Compound	Symmetry	System	experiment	Theory	Remark	Result
antiperovskite Mn₃GaC	-	ISPIN = 1	Mn3GaC (Pm-3m): volume 11.83 Å³/atom (diffraction)	GGA-PBEsol	-	V/N 10.4 Å³ per atom
tetragonal Mn₂ZnAl	P4/mmm	applied [110]–[001] shear of +0.75%	-	DFT-LDA	-	average DOS within approximately ±0.2 eV of the Fermi level 0.745 states/eV per atom; average band velocity magnitude at EF 3.523 10⁵ m/s; spin polarisation of the electronic states near the Fermi level -36.16 %; largest single-site spin moment (m_max) 2.343 Bohr magnetons
Mn2Sb	P4/nmm	no spin	-	GGA-PBE	doubtful: it includes the strain energy of another functional's geometry	energy relative to the FM-initialized state 74.13 meV per Mn atom
Sn2PbSi5	P-42m	-	-	DFT-LDA	doubtful: differences from other cells or methods may come from unequal k-meshes, smearings or other settings	Hill shear modulus 44.89 GPa; Hill-averaged Young's modulus 110.9 GPa; elastic stiffness c11 113.5 GPa; elastic stiffness c12 47.37 GPa; elastic stiffness c13 48.17 GPa; elastic stiffness c33 113.9 GPa
trigonal Sc₃Ga₅BAl₃N₁₂	P31m	-2% (101̄0) biaxial strain	-	r²SCAN	-	strain energy per atom 10.12 meV per atom; avg. in-plane stress (+ = tension) -7.113 GPa
hexagonal AlInO₃	P6₃/mmc	-	-	GGA-PBE	-	wavenumber of the lowest-lying optical phonon at the Brillouin zone centre (negative if imaginary) 90.58 cm⁻¹; average high-frequency dielectric constant 3.970; directionally averaged long-wavelength refractive index 1.992; ne − no -0.050
tetragonal ScMn₄Al₈	I4/mmm	uniaxial strain ε = +0.5% along [100]	-	GGA-PBE	-	average DOS within approximately ±0.4 eV of the Fermi level 0.670 states/eV per atom
Sb₄Se₃S₃	-	free-standing 2D crystal	-	GGA-PBEsol	-	theoretical smallest direct gap 1.192 eV
tetragonal NbCr₃Rh₂C	I4̄2d	-	-	GGA-PBE	-	E_f 0.08 eV per atom
monoclinic SnZnSeTe	Pm	-3% (001) biaxial strain	-	r²SCAN	-	lattice parameter a 4.384 Å; unit-cell parameter b 4.103 Å; lattice parameter c 6.490 Å; density ρ 5.626 g/cm3; mean nearest-neighbor separation 2.536 Å; shortest bond length from Zn to its first coordination sphere 2.391 Å
monoclinic AuAl₂Bi₂	C2/c	-	-	MACE-MPA-0 (machine-learned potential)	-	E_f -0.05 eV per atom
trigonal CaZnO₂	P3m1	-	-	DFT-LDA	-	lattice parameter a 3.461 Å; lattice parameter c 5.375 Å; density ρ 4.092 g/cm3; mean nearest-neighbor separation 2.003 Å; shortest bond length from Zn to its first coordination sphere 1.915 Å; maximum distance from Zn to its first-shell neighbors 2.056 Å
rhombohedral Cd₂AlIn₃O₈	R3̄m	(0001) biaxial strain, ε∥ = +3.6%, ε⊥ = 0	-	GGA-PBE	doubtful	orientationally averaged effective hole mass (harmonic average) 1.815 m_0; strain energy per atom 31.10 meV per atom
hexagonal Hf₃Ru₃As₂P	P6̄	-3% (112̄0) biaxial strain	-	GGA-PBE	-	theoretical electronic band gap 0.00 eV
trigonal Ir₂TlPb₂	P3̄m1	-	-	TPSS	doubtful: it includes the strain energy of another functional's geometry	E_f 0.33 eV per atom
beta-KBiS₂	-	keeping the TlBiS₂ lattice	-	GGA-PBE	-	mean nearest-neighbor separation 2.957 Å; mean bond length between the K site and its 6 nearest neighbours 3.218 Å